Simulation summary

chalcopyrite MgSiAs$_2$
functional: G0W0 with the Wannier-Mott model (from r²SCAN)
remark: with the binding by the Wannier-Mott model
theoretical optical gap by G0W0 and the Bethe-Salpeter equation: 2.09 eV
energy of the lowest direct exciton by G0W0 and the Bethe-Salpeter equation: 2.09 eV
measured: band gap = 1.83 eV

La3RhO6 [R-3]
functional: G0W0 with the Bethe-Salpeter equation (from r²SCAN)
theoretical optical gap by G0W0 and the Bethe-Salpeter equation: 1.75 eV
energy of the lowest direct exciton by G0W0 and the Bethe-Salpeter equation: 1.79 eV
theoretical binding energy of the exciton that the optical gap counts: 1.39 eV

Na$_2$Mo$_3$Te$_3$O$_{16}$ [C2, monoclinic]
functional: G0W0 with the Bethe-Salpeter equation (from r²SCAN)
remark: estimated for the indirect exciton, with the direct one at 3.46 eV
theoretical optical gap by G0W0 and the Bethe-Salpeter equation: 3.32 eV
measured: band gap = 2.95 eV

ZnCN2 [I-42d]
functional: G0W0 with the Bethe-Salpeter equation (from r²SCAN)
remark: estimated for the indirect exciton, with the direct one at 5.33 eV
theoretical optical gap by G0W0 and the Bethe-Salpeter equation: 4.89 eV
measured: band gap = 4.32 eV (indirect gap)

β-Sr$_2$SiO$_4$
functional: G0W0 with the Bethe-Salpeter equation (from r²SCAN)
theoretical optical gap by G0W0 and the Bethe-Salpeter equation: 6.84 eV
energy of the lowest direct exciton by G0W0 and the Bethe-Salpeter equation: 6.87 eV
theoretical binding energy of the exciton that the optical gap counts: 0.66 eV

CeHf$_7$O$_{16}$ [P1, triclinic]
functional: G0W0 with the Bethe-Salpeter equation (from r²SCAN)
theoretical optical gap by G0W0 and the Bethe-Salpeter equation: 4.13 eV
theoretical binding energy of the exciton that the optical gap counts: 0.80 eV

YSc$_3$O$_6$ [Ia-3, cubic]
functional: G0W0 with the Bethe-Salpeter equation (from r²SCAN)
theoretical optical gap by G0W0 and the Bethe-Salpeter equation: 5.67 eV
energy of the lowest direct exciton by G0W0 and the Bethe-Salpeter equation: 5.73 eV
theoretical binding energy of the exciton that the optical gap counts: 0.58 eV

beta-Ga2O3 [C2/m]
functional: G0W0 with the Bethe-Salpeter equation (from r²SCAN)
remark: estimated for the indirect exciton, with the direct one at 4.68 eV
theoretical optical gap by G0W0 and the Bethe-Salpeter equation: 4.59 eV
measured: band gap = 4.8 eV (approximate)